TlYS$_2$ (thallium yttrium sulfide) (R$\bar{3}$m, #166) by r2SCAN+rVV10 → calculated least direct gap with spin-orbit coupling 2.76 eV
Zn2SnGeN4 (I-4) by r²SCAN → calculated least direct gap with spin-orbit coupling 1.16 eV
Cu$_2$HgGeSeS$_3$ (Cm, #8) by r²SCAN → calculated least direct gap with spin-orbit coupling 0.23 eV
AgTeO$_3$ (P2$_1$/m, #11) by r²SCAN → calculated least direct gap with spin-orbit coupling 1.78 eV
ScTaO4 (P21/c) by r²SCAN → calculated least direct gap with spin-orbit coupling 3.14 eV
AgInTeSe (Cc) by r2SCAN+rVV10 → calculated least direct gap with spin-orbit coupling 0.34 eV
KLi$_3$PbO$_4$ (potassium lithium lead oxide) (P$\bar{1}$, #2) by r²SCAN → calculated least direct gap with spin-orbit coupling 2.13 eV
ordered BiSbTe$_{1.5}$Se$_{1.5}$ (R3m, #160) by r2SCAN+rVV10 → calculated least direct gap with spin-orbit coupling 0.11 eV
monoclinic rubidium tantalate by r²SCAN → calculated least direct gap with spin-orbit coupling 4.17 eV
C4H9O3ReS (P212121) by r2SCAN+rVV10 → calculated least direct gap with spin-orbit coupling 2.64 eV
Cs$_2$AgTaS$_4$ (cesium silver tantalum sulfide) (Fddd, #70) by r2SCAN+rVV10 → calculated least direct gap with spin-orbit coupling 2.92 eV
Ag$_2$TiTeO$_6$ (R3, #146) by r²SCAN → calculated least direct gap with spin-orbit coupling 1.29 eV
BiCuSCl$_2$ (Cmcm, #63) by r²SCAN → calculated least direct gap with spin-orbit coupling 0.48 eV [measured: band gap 1.25 eV (orthorhombic Cmcm, powder, UV-vis-NIR diffuse reflectance)]
zirconium tungstate (Pmn2$_1$, #31) by r²SCAN → calculated least direct gap with spin-orbit coupling 4.08 eV [measured: ZrW2O8 (P213): band gap 4.0 eV (powder)]
Sr$_3$Sc$_2$TeO$_9$ (P$\bar{3}$m1, #164) by r²SCAN → calculated least direct gap with spin-orbit coupling 4.22 eV
K$_2$SnSe$_3$ (potassium tin selenide) (P$\bar{1}$, #2) by r2SCAN+rVV10 → calculated least direct gap with spin-orbit coupling 2.04 eV